Measurements on unstrained PtS (P42/mmc) find an optical gap of 0.8 eV (300 K, direct). With HSE06@PBE, we obtain for cooperite (platinous sulfide) ((001) biaxial strain, ε = +2%) a computed energy gap of 1.69 eV. With PBEsol, we obtain for ordered RuGe0.5Si0.5 (Pmn2_1) ((001) biaxial strain, ε = -0.5%) a distance from Ru to its farthest first-shell neighbor of 2.522 Å and a lattice strain perpendicular to the (001) planes of 0.427 %. Calculations on Zn2CaNSb (Pmmm) with revTPSS yield an electronic density of states near the Fermi level (within about 0.2 eV) of 0.283 states/eV per atom. Calculations on germanium oxide (GeO2) (C2) with PBEsol (remark: doubtful) yield a mean nearest-neighbour (NN) spacing of 1.766 Å, a lattice constant a of 7.857 Å and a mean distance between the germanium site and the 4 closest atoms of 1.771 Å. With mBJ, we obtain for PbMgK2O4 (F-43m) a CBM effective mass of 0.58 m_0. With LAK, we obtain for ordered In0.5Sc0.5N (P-4m2) a volume per atom of 15.5 A^3/atom. Calculations on ordered Sn0.5Ge0.5Sb2Se4 (Cm) with HSE06@PBE yield a computed E_g (direct) of 0.507 eV. With PBEsol, we obtain for NiTiSi4 (F222) (P = 20 GPa) a lattice constant a of 4.466 Å, a b-axis length of 7.567 Å, a lattice parameter c of 8.331 Å, a volumetric mass density of 5.164 g/cc and a mean nearest-neighbour (NN) spacing of 2.444 Å. Calculations on ordered PbZr0.5Ti0.5O3 (R3m) with PBEsol yield a relative total energy (Pmm2 phase taken as zero) of -3.23 meV/atom. When WO3 (P4/ncc) is measured, the volume is 13.74 Å³/atom (diffraction). Calculations on α-tungstic oxide (P4/ncc) with PET-OMAD-S (machine-learned potential) yield a volume per atom of 13.7 A^3/atom. With LDA, we obtain for GaAlIn3Y3N8 (Cm) (+2.4% strain along [001], no Poisson relaxation) a directional harmonic mean hole mass ⟨1/m_h*⟩⁻¹ of 1.125 m_0, an E(ε) − E(0) of 4.169 meV/atom and a uniaxial stress (+ tensile, − compressive) of 4.245 GPa. Calculations on beta-pearl ash with LDA (remark: doubtful: it includes the strain energy of another functional's geometry) yield a relative total energy (P63/mmc phase taken as zero) of -16.87 meV/atom. With rSCAN, we obtain for In2MgLi (F-43m) an electronic density of states near the Fermi level (within about 0.2 eV) of 0.459 states/eV per atom and an average v_F of 9.594 10⁵ m/s. Experiment gives Ga0.75Al0.25As (alloy, F-43m) a band gap of 1.81 eV (film, 300 K, direct, reflectivity). Calculations on famatinite-type Ga0.75Al0.25As ([100] axis strained uniaxially by +3%) with PBEsol+D3 yield a computed E_g (direct) of 0.721 eV. With PBE, we obtain for AlV12Sm2Si11 (P-6m2) a volume per atom of 15.0 A^3/atom. Calculations on ordered W0.625Mo0.375 (P2) (P = 16 GPa) with PBE yield an electronic density of states near the Fermi level (within about 0.2 eV) of 0.498 states/eV per atom.